Simulation summary

ScAgSe2 (P3m1) by HSE06 → volume 24.0 Å³ per atom
YTiPt6 (P4/mmm, tetragonal) by HSE06 → volume 16.0 Å³ per atom
LuHf2NbO8 (I-4m2) by MACE-MPA-0+D3(BJ) (machine-learned potential) → volume 13.5 Å³ per atom
Y3CuO6 (P-1, triclinic) by N12 → volume 12.6 Å³ per atom
Cu2BiInSe4 (I-42m, tetragonal) by PBEsol → volume 25.6 Å³ per atom
TiNi2Au (P4/mmm, tetragonal) by mBEEF → volume 13.1 Å³ per atom
Mg3Cu2Zn2P4 (P-3m1) by PBEsol → volume 16.0 Å³ per atom
SiSn (P63mc) by LDA → volume 26.6 Å³ per atom
InAl3N2P2 (P3m1, trigonal) by OFR2 → volume 16.1 Å³ per atom
MnS2 (P63mc, hexagonal), biaxial ε∥ = -1.2%, (0001) plane by rev-vdW-DF2 → volume 17.4 Å³ per atom; vs experiment: unstrained MnS2 (Pa-3): volume = 18.76 Å³/atom (diffraction)
ScTaPt4Ga2 (P-6m2), at 9 GPa by PET-OMat-S (machine-learned potential) → volume 16.3 Å³ per atom
C7H13Cl2N (P212121, orthorhombic), at 1 gigapascals by PET-OMAD-S+D3(BJ) (machine-learned potential) → volume 8.2 Å³ per atom; vs experiment: C7H13Cl2N (P212121) at ambient pressure: volume = 9.96 Å³/atom (293 K, diffraction)